Computed values

Task: estimate the HSE06 result for CdHg2S2Se [Cmc2_1, orthorhombic] (pressure: 4.5 GPa).
Answer: computed smallest direct gap 0.954 eV

Measurements on Kr (solid, Fm-3m) at ambient pressure find a band gap of 11.61 eV.
Q: What does HSE06+D3 give for Kr [Fm-3m, cubic] (pressure: 2 GPa)?
A: The computed smallest direct gap is 8.852 eV.

Q: What does HSE06+D3(BJ) give for C9H5N [P-1, triclinic] (-1.5% (001) biaxial strain)?
A: The computed smallest direct gap is 3.914 eV.

In experiments on Se (P3221) at ambient pressure, the smallest direct gap is 1.95 eV (at an unstated temperature).
Q: What does rev-vdW-DF2 give for rhombohedral Se [R-3, rhombohedral] (pressure: 3 GPa) (remark: doubtful: two programs disagree under rev-vdW-DF2)?
A: The computed smallest direct gap is 0.695 eV.

Task: estimate the PBEsol result for PbGe4S3Te2 [I4mm, tetragonal] (remark: doubtful: the gap is so narrow that the bands may be crossed or inverted).
Answer: computed smallest direct gap 0.187 eV

Q: What does HSE06+D3(BJ) give for AlSF [P2_1/m, monoclinic]?
A: The computed smallest direct gap is 5.349 eV.

Task: estimate the HSE06 result for NaBaTiBiO6 [F-43m] (on the lattice of NaSrTiBiO6).
Answer: computed smallest direct gap 2.640 eV

Task: estimate the HSE06+D3(BJ) result for C4H3BrN2 [P2_1/c, monoclinic].
Answer: computed smallest direct gap 4.562 eV

Q: What does HSE12 give for CsCN [R3m]?
A: The computed smallest direct gap is 7.578 eV.

Q: What does HSE06 give for Lu3IrO6 [R-3, rhombohedral]?
A: The computed smallest direct gap is 3.949 eV.

Experimentally, unstrained ZrS3 (ZrSe3 type, P21/m) has a smallest direct gap of 2.57 eV (single crystal, E perpendicular to b, optical absorption).
Q: What does HSE06+D3 give for ZrS3 [P2_1/m, monoclinic] (uniaxially strained by -0.75% along [001])?
A: The computed smallest direct gap is 2.052 eV, the energy relative to the unstrained cell is 0.171 meV/atom and the uniaxial stress, positive in tension is -0.223 GPa.

Q: What does HSE06 give for ordered W0.75Mo0.25O3 [I4mm, tetragonal] (uniaxially strained by +2.4% along [100])?
A: The computed smallest direct gap is 1.419 eV, the median energy of the optical transitions is 6.225 eV, the energy relative to the unstrained cell is 12.22 meV/atom and the uniaxial stress, positive in tension is 11.88 GPa.

Experimentally, AlN (F-43m) has a smallest direct gap of 5.93 eV (film, spectroscopic ellipsometry).
Q: What does GW (G0W0@HSE06) give for AlN [F-43m, cubic] (pressure: 3 GPa)?
A: The computed smallest direct gap is 6.646 eV.

Task: estimate the HSE06 result for ordered HfSi0.5Ge0.5O4 [I-4m2, tetragonal].
Answer: computed smallest direct gap 6.968 eV

Q: What does r2SCAN give for RbCdSbCl6 [P312, trigonal] ((0001) biaxial strain, ε∥ = +2.4%, ε⊥ = 0)?
A: The computed smallest direct gap is 3.770 eV.

Task: estimate the r2SCAN result for Cs2LiRhF6 [P-3m1, trigonal].
Answer: computed smallest direct gap 2.807 eV